Calculated properties

Within PBEsol, cubic antiperovskite Ba₃OSn is found to have a V/N of 31.3 A^3/atom. In experiments on it, the volume is 32.34 Å³/atom (diffraction).